First-principles data

Formula  Space group  Case  Functional  Calculated smallest direct gap [eV]  measured
pyrite-type PbO2  Pa-3  (001) surface, 10.8 Å film  r2SCAN+rVV10  0.374  -
orthorhombic Cd₂HgO₃ (010)  Imm2, no. 44  21.7 Å thick layer  HISS+SOC  1.166  -
β-TeO₃  -  -  HSE06  3.015  -
L-Mg₂NF (001)  -  7.5 Å thick layer  HSE06  3.191  -
orthorhombic AlNbO₄ (010)  P2₁2₁2, no. 18  7.4 Å thick layer  HSE06  3.917  -
orthorhombic ordered Cd₀.₅Zn₀.₅Se (100)  Pmn2₁, no. 31  6.2 Å thick layer  HSE06  2.856  bulk Cd0.5Zn0.5Se (alloy, F-43m): band gap = 2.1 eV (experimental value quoted from Adachi's 2009 compilation)
monoclinic Ga₄NP₂As (010)  Cm, no. 8  3.7 Å thick layer  LDA  2.209  -
monoclinic Ba₂BiSbO₆ (010)  -  9.0 Å thick layer  BEEF-vdW  0.963  -